First-principles data

formula, space group, case, theory, remark, ω_max(Γ) [cm-1], measured
ordered Ta0.5Nb0.5C, P-6, -, PET-MAD-S 1.6 (machine-learned potential), without LO-TO splitting, 782, -
Sr2PdO3, Immm, biaxially strained by -0.75% in the (100) plane, PBE, without LO-TO splitting, 625, -
WC-type VN, P-6m2, -, GFN1-xTB (tight binding), without LO-TO splitting, 407, -
ordered CdS0.25Se0.25Te0.5, Pm, -, PET-MAD-S 1.6 (machine-learned potential), without LO-TO splitting, 251, -
In5N4As, Imm2, -, PBE, without LO-TO splitting, 515, -
YAlN2, P4/mmm, -, PET-MAD-S 1.6 (machine-learned potential), without LO-TO splitting, 617, -
Ag4Te3, R-3m, -, PET-OMat-S (machine-learned potential), without LO-TO splitting, 118, -
HfCrC2, P4/mmm, -, PET-OMat-S (machine-learned potential), not the ground state; without LO-TO splitting, 705, -
ordered InSe0.5S0.5, -, 2D form, CHGNet 0.3.0 (machine-learned potential), without LO-TO splitting, 195, -
FePtNi, P3m1, -, PET-OMat-S (machine-learned potential), without LO-TO splitting, 278, -
Co5Ni2Cu, P3m1, -, PET-OMat-S (machine-learned potential), without LO-TO splitting, 283, -
RbLaIrO4, I4mm, -, MACE-MPA-0 (machine-learned potential), without LO-TO splitting, 529, -
Bi2InGaO6, P-6m2, -, SevenNet-0 (machine-learned potential), without LO-TO splitting, 595, -
Bi4PO4Br, C2/m, -, PBEsol, without LO-TO splitting, 481, -
Ba3P, P63/mcm, -, MACE-MPA-0 (machine-learned potential), without LO-TO splitting, 234, -
WZ GaAs, -, biaxially strained by -1.5% in the (0001) plane, PBEsol, without LO-TO splitting, 278, "GaAs (P63mc): highest zone-centre phonon 267 cm⁻¹ (nanostructure, Raman scattering at room temperature)"
ordered AlP0.2As0.2Sb0.6, R3m, -, PET-OMat-S (machine-learned potential), without LO-TO splitting, 412, -
Hf2TiRuN4, Pmmm, -, PET-OMat-S (machine-learned potential), without LO-TO splitting, 623, -
Al2Rh, P4/mmm, "+6.75% shear, axes [100] and [001]", r2SCAN, without LO-TO splitting, 382, -
GeSi2O6, C2, -2% uniaxial strain along [001], PBE, without LO-TO splitting, 1081, -
h-MgO, P63/mmc, -, rigid-ion Morse (force field), without LO-TO splitting, 616, "MgO (rocksalt, Fm-3m): highest zone-centre phonon 396 cm⁻¹ (single crystal, 300 K, infrared spectroscopic ellipsometry)"
beta-quartz SiO2, -, "+1.6% (0001) biaxial strain, out-of-plane dimension fixed", PET-MAD-S 1.6 (machine-learned potential), without LO-TO splitting, 1115, unstrained SiO2 (P42/mnm): highest zone-centre phonon 966.2 cm⁻¹ (Raman)
ordered Sc0.5In0.5N, R-3m, -, PBE, without LO-TO splitting, 564, -
ReSTe, R3m, -, optB88-vdW, without LO-TO splitting, 362, -